First-principles data

We ran hybrid DFT (HSE06) on Cl2 Cs2 I2 Sn1 (space group I4/mmm, tetragonal) (+0.8% equibiaxial strain in (100)) and found that its computed band gap is 2.2 eV. When unstrained Cl2 Cs2 I2 Sn1 (I4/mmm) is measured, the optical gap is 2.62 eV.

When TiZr2S3Se3 (space group P3m1) is calculated with rVV10, the energy of formation is -1.4 eV per atom.

We ran TASK on As4 Ga7 N3 (space group R3, rhombohedral) and found that its mean electron mass is 0.09 electron masses.

When γ-GaSe (space group R3m) is calculated with rVV10, the volume is 26 Å³ per atom. Experimentally, GaSe (P63/mmc) has a volume of 24.24 Å³/atom (diffraction).